KLiAu2S2 (space group Amm2) | PBE | unit-cell parameter a: 6.445 angstrom | lattice parameter b: 5.869 angstrom | c: 8.444 angstrom | mass per unit volume: 5.242 g/cm^3 | nearest-neighbor distance averaged over all atoms: 2.513 angstrom | d_min(K–first shell): 3.050 angstrom
ZnO (zinc monoxide) (space group P4/mmm), (001)-plane biaxial strain: -1.2% | rVV10 | unit-cell parameter a: 2.826 angstrom | c: 3.510 angstrom | mass per unit volume: 4.821 g/cm^3 | nearest-neighbor distance averaged over all atoms: 1.998 angstrom | d_min(Zn–first shell): 1.998 angstrom | maximum first-shell bond length around zinc: 1.998 angstrom [measured: unstrained ZnO (hexagonal (6mm), P63mc): density 5.68 g/cm³ (single crystal)]
MoSeTe (space group P-6m2), (0001)-plane biaxial strain: +1% | rev-vdW-DF2 | unit-cell parameter a: 3.449 angstrom | c: 13.47 angstrom | mass per unit volume: 7.236 g/cm^3 | nearest-neighbor distance averaged over all atoms: 2.645 angstrom | d_min(Te–first shell): 2.717 angstrom | maximum first-shell bond length around tellurium: 2.717 angstrom
TiSiO4 (titanium orthosilicate) (space group F-43m), external pressure of 1.5 GPa | PBEsol | unit-cell parameter a: 7.856 angstrom | mass per unit volume: 1.917 g/cm^3 | nearest-neighbor distance averaged over all atoms: 1.644 angstrom | mean bond length between the Ti site and its 4 nearest neighbours: 1.786 angstrom
H2CdO2 (space group P-3m1) | PBE+D3(BJ) | unit-cell parameter a: 3.553 angstrom | c: 4.583 angstrom | mass per unit volume: 4.853 g/cm^3 | nearest-neighbor distance averaged over all atoms: 1.247 angstrom | minimum pair distance r_min around Cd sites: 2.331 angstrom [measured: a = 3.48, c = 4.67 Å (CdI2 type), density 4790 kg/m³, or 4.79 g/cm³ (trigonal, 288 K)]
CuZr (space group Cm) | PBE | unit-cell parameter a: 6.510 angstrom | lattice parameter b: 8.280 angstrom | c: 5.419 angstrom | mass per unit volume: 7.292 g/cm^3 | nearest-neighbor distance averaged over all atoms: 2.656 angstrom | angle between the a and c axes of the conventional cell: 105.2 ° [measured: CuZr (amorphous): density 7.3 g/cm³ (metallic glass)]
LuNi2C (space group P6222) | PBE | unit-cell parameter a: 4.859 angstrom | c: 7.378 angstrom
Ti4CrAlN2 (space group P-6m2), uniaxial strain ε = +1% along [0001] | PBEsol | unit-cell parameter a: 2.929 angstrom | c: 13.55 angstrom | mass per unit volume: 4.921 g/cm^3 | nearest-neighbor distance averaged over all atoms: 2.240 angstrom | d_min(Cr–first shell): 2.732 angstrom | maximum first-shell bond length around chromium: 2.929 angstrom
C15 ScAl2 (space group Fd-3m), uniaxial strain ε = +0.75% along [111] | PBEsol | unit-cell parameter a: 7.538 angstrom | mass per unit volume: 3.068 g/cm^3 | nearest-neighbor distance averaged over all atoms: 2.813 angstrom | d_min(Sc–first shell): 3.117 angstrom | maximum first-shell bond length around scandium: 3.279 angstrom | average transverse strain: -0.153 % [measured: unstrained ScAl2 (Fd-3m): a = 7.58 Å (powder XRD), density 3.017 g/cm³ (X-ray density)]
SnS2 (stannic sulfide) (space group Fd-3m) | PBE+D3(BJ) | unit-cell parameter a: 10.35 angstrom | mass per unit volume: 4.380 g/cm^3 | nearest-neighbor distance averaged over all atoms: 2.580 angstrom | minimum pair distance r_min around Sn sites: 2.580 angstrom [measured: SnS2 (P-3m1): density 4.47 g/cm³]
SnPbSi2O8 (space group Imm2), at 5 GPa | PBEsol | unit-cell parameter a: 6.349 angstrom | lattice parameter b: 6.437 angstrom | c: 5.997 angstrom | mass per unit volume: 6.912 g/cm^3 | nearest-neighbor distance averaged over all atoms: 1.808 angstrom
quartz-type boron orthophosphate | r2SCAN | unit-cell parameter a: 4.475 angstrom | c: 9.941 angstrom | mass per unit volume: 3.057 g/cm^3 | nearest-neighbor distance averaged over all atoms: 1.472 angstrom [measured: a = 4.47, c = 9.926 Å (quartz type, single crystal, rotating crystal and Weissenberg), density 3.05 g/cm³ (high-pressure trigonal, quartz form, experimental density)]